Calculated properties

HISS gives VCu5 [Cmmm, orthorhombic] (remark: not the ground state; doubtful: the cell isn't fully relaxed) a net magnetic moment μ of 0.47 μB per atom. HSE06 predicts that K2FeGeTe4 [I-42m] (-1% uniaxial strain along [001]) (remark: doubtful: the cell isn't fully relaxed) has a net magnetic moment μ of 0.50 μB per atom. PBEsol+SOC gives Sr2PtCo3 [R-3m] a net magnetic moment μ of 0.69 μB per atom. r²SCAN+rVV10 gives NiPSe3 [C2/m, monoclinic] (+1.2% biaxial strain parallel to (001)) (remark: not the ground state) a net magnetic moment μ of 0.40 μB per atom. r²SCAN gives Mg8Sr3Er [P-4m2] a net magnetic moment μ of 0.23 μB per atom. AM05 predicts that LiNi7 [Fm-3m] (on the lattice of PtNi7) has a net magnetic moment μ of 0.48 μB per atom. TM predicts that MgFe2O3 [Immm, orthorhombic] has a net magnetic moment μ of 1.33 μB per atom. rev-vdW-DF2 predicts that TiZrCrRu [P4mm, tetragonal] has a net magnetic moment μ of 0.37 μB per atom. rVV10 predicts that O [P42/mnm, tetragonal] (at p = 3 GPa) has a net magnetic moment μ of 1.00 μB per atom. LC-ωPBE predicts that Ba2LaFeO6 [Fm-3m] (remark: not the ground state) has a net magnetic moment μ of 0.30 μB per atom. HSE06 predicts that Sn2V2CGe3 [Pmm2, orthorhombic] (remark: doubtful: the cell isn't fully relaxed) has a net magnetic moment μ of 0.45 μB per atom. optB86b-vdW predicts that NiV2O6 [C2/m, monoclinic] has a net magnetic moment μ of 0.22 μB per atom. PBEsol+SOC predicts that Rb2VF4 [I4/mmm] (-1% biaxial strain in the (001) plane) has a net magnetic moment μ of 0.00 μB per atom. HSE06 gives BaMn2As2O [P4/mmm, tetragonal] a net magnetic moment μ of 0.00 μB per atom. HSE06 predicts that half-Heusler DyPdBi (remark: not the ground state) has a net magnetic moment μ of 1.66 μB per atom. optPBE-vdW gives alpha-NaFeO2 [R-3m] (remark: not the ground state) a net magnetic moment μ of 1.22 μB per atom. Experiment gives it a saturation moment per atom of 1.25 μB (in a saturating field, pulsed-field magnetization to 25 T). mBEEF predicts that MnPdPt2O6 [Cmmm] (remark: not the ground state) has a net magnetic moment μ of 0.50 μB per atom. r²SCAN+rVV10 predicts that NbMo3Se2Te6 [P3m1, trigonal] has a net magnetic moment μ of 0.07 μB per atom. LDA+SOC predicts that cubic perovskite SrFeO3 [Pm-3m, cubic] (+3% biaxial strain parallel to (110)) has a net magnetic moment μ of 0.69 μB per atom. As measured, unstrained SrFeO3 (Pm-3m) has a saturation moment per atom of 0.7 μB (in a saturating field, 4 K, pulsed-field magnetization along [111]). AM05 predicts that Mn2GaSi [P4/mmm, tetragonal] (using the Mn2AlSi cell parameters) has a net magnetic moment μ of 0.62 μB per atom. optB88-vdW+SOC predicts that Mn2Bi [P4/nmm] (remark: not the ground state) has a net magnetic moment μ of 2.38 μB per atom. r²SCAN predicts that YNiSi [P-6m2, hexagonal] (using the YAuSi cell parameters) (remark: doubtful: it relaxed to a cell whose proportions differ from the given one's by over 8%) has a net magnetic moment μ of 0.00 μB per atom. LDA gives L12 Fe3Pt [Pm-3m, cubic] (+2.4% biaxial strain parallel to (110)) a net magnetic moment μ of 2.07 μB per atom. When unstrained Fe3Pt (Cu3Au (L1_2) type, ordered, Pm-3m) is measured, the saturation moment per atom is 2.2 μB (extrapolated to 0 K, magnetization). r²SCAN+rVV10 predicts that Mn2OSe [Fdd2, orthorhombic] has a net magnetic moment μ of 0.00 μB per atom.